Calculated properties

Crystal; Space group; System; Method; Remark; Result; measured
CdCu₂O₄Sn; Imm2; -; MACE-MPA-0 (machine-learned potential); not the ground state; lowest optical-branch frequency at the BZ center (negative for an imaginary mode) 44.56 cm⁻¹; -
rutile TiO2; P42/mnm; -2% biaxial strain in the (001) plane; PBEsol; -; "lattice parameter along the a axis 4.502 Å; unit-cell edge length c 2.985 Å; mass density 4.384 g/cc; average nearest-neighbor distance 1.935 Å; distance from oxygen to the closest atom in its first coordination shell 1.935 Å; d_max from O to its first coordination shell 1.946 Å"; unstrained TiO2 (rutile, P42/mnm): a = 4.584, c = 2.953 Å, density = 4.25 g/cm³
C₂GeSi₃; Imm2; under biaxial strain of -4.5% in the (001) plane; PBEsol; -; "electronic density of states near the Fermi level (within about 0.2 eV) 0.149 states/eV per atom; mean in-plane normal stress in the tension-positive convention -14.87 GPa"; -
CGeSi₂; R3m; uniaxially strained by +3% along [0001]; PBE; -; average lateral strain -1.300 %; -
24R-ZnS; R3m; -; PBEsol; -; "lattice parameter along the a axis 3.788 Å; unit-cell edge length c 74.32 Å; mass density 4.205 g/cc; average nearest-neighbor distance 2.320 Å; distance from sulfur to the closest atom in its first coordination shell 2.319 Å; d_max from S to its first coordination shell 2.325 Å"; "a = 3.82, c = 65.52 Å (21R, hexagonal axes); ZnS (phase not stated): density = 4.1 g/cm³ (Ag-activated, small amount)"
MgZn5O6; P3m1; -; vdW-DF-C09; -; V/N 11.9 Å³ per atom; -
AuSSbSe; R3m; -; MACE-MPA-0 (machine-learned potential); -; enthalpy of formation -0.10 eV/atom; -
Co₈CrSi₄Y; I4/mcm; -; PBE; -; enthalpy of formation -0.45 eV/atom; -
Ga7As6Sb; I-4m2; -; PBEsol; -; "lattice parameter along the a axis 4.056 Å; unit-cell edge length c 39.96 Å; mass density 5.351 g/cc; average nearest-neighbor distance 2.471 Å; distance from antimony to the closest atom in its first coordination shell 2.589 Å; d_max from Sb to its first coordination shell 2.589 Å"; -
wurtzite BP; -; -; WC; -; B0 170 GPa; BP (diamond-like, F-43m): bulk modulus = 174 GPa
Au₆K₄S₅; P31m; -; PW91; -; enthalpy of formation -0.64 eV/atom; -
Al₅Ga₃Sr₂; P2; uniaxially strained by -1.2% along [001]; PBEsol; -; "lattice parameter along the a axis 6.206 Å; b-axis lattice constant 6.252 Å; unit-cell edge length c 6.230 Å; mass density 4.057 g/cc; average nearest-neighbor distance 2.733 Å; distance from gallium to the closest atom in its first coordination shell 2.509 Å"; -
Ta2Nb3As5; C2/m; at 9 GPa; PET-MAD-S 1.6 (machine-learned potential); -; V/N 17.6 Å³ per atom; -
Co₃GeRuSi₃; R3; -; LDA; -; V/N 11.4 Å³ per atom; -
C₅Si₄Sn; I4̄; under 3 GPa; PBEsol; -; V/N 11.1 Å³ per atom; -
fluorite-type H₂Ti; -; -; PET-OMat-S (machine-learned potential); -; V/N 7.2 Å³ per atom; volume = 7.42 Å³/atom (diffraction)
AlIn₃; P6̄m2; -; revPBE; -; calculated energy gap 0.00 eV; -
CrHfN₄Ti₂; Pmmm; +2% (001) biaxial strain, out-of-plane dimension fixed; PBE; -; "electronic density of states near the Fermi level (within about 0.2 eV) 0.411 states/eV per atom; near-EF spin polarization -5.77 %; maximum local spin moment 2.094 Bohr magnetons"; -
Al₅CoNi₄; P4/mmm; uniaxially strained by -1% along [100]; r²SCAN; -; calculated energy gap 0.00 eV; -
maricite-type AgMgO₄V; -; -; PBE+U; -; "lattice parameter along the a axis 9.583 Å; b-axis lattice constant 6.773 Å; unit-cell edge length c 5.379 Å"; a = 9.429, b = 6.747, c = 5.336 Å (single crystal, single-crystal X-ray diffraction, on the paper's own axes)
HfS₄Zr; -; atomically thin sheet; r²SCAN; doubtful; CBM effective mass 0.53 m₀; -
N₂SnZn; P6̄m2; uniaxially strained by +2% along [11̄00], zero transverse strain; PBEsol; -; "E_strain 3.411 meV/atom; applied uniaxial stress (σ > 0 for tension) 4.327 GPa"; -
CSi₇; P4̄3m; under biaxial strain of +1.6% in the (111) plane; r²SCAN; -; electronic density of states near the Fermi level (within about 0.2 eV) 0.033 states/eV per atom; -
LiAlGe; F-43m; -; PBEsol; without LO-TO splitting; maximum zone-center phonon frequency (no LO-TO splitting) 340 cm⁻¹; -
TiHfS3Se; P3m1; -; PBE+D3(BJ); -; enthalpy of formation -1.46 eV/atom; -
O₅TaV; Pnma; -; PBE+U; -; V/N 17.1 Å³ per atom; volume = 16.19 Å³/atom (diffraction)
AsCd₂Cl; P3m1; under biaxial strain of +1% in the (0001) plane; optB86b-vdW; -; "E_strain 1.244 meV/atom; mean in-plane normal stress in the tension-positive convention 0.788 GPa"; -
NiAuCu2In2; P3m1; -; PBEsol; -; V/N 15.1 Å³ per atom; -
Ge₂HfSi₂Ti; F222; uniaxially strained by -3% along [100]; PBE; -; calculated energy gap 0.00 eV; -
HfMg₄O₈Si; F4̄3m; -; r²SCAN; -; V/N 10.5 Å³ per atom; -
F₈MnNi₃; P2/m; under biaxial strain of -1.6% in the (001) plane; PET-OMat-S (machine-learned potential); -; "E_strain 2.240 meV/atom; mean in-plane normal stress in the tension-positive convention -1.830 GPa"; -
PdS₆Ta₂; C2/m; -; PBE+D3(BJ); -; "lattice parameter along the a axis 11.58 Å; b-axis lattice constant 3.247 Å; unit-cell edge length c 9.843 Å; mass density 6.532 g/cc; average nearest-neighbor distance 2.401 Å; lattice angle β of the conventional cell 114.8 degrees"; a = 11.787, b = 3.272, c = 9.971 Å (diffraction, on the paper's own axes)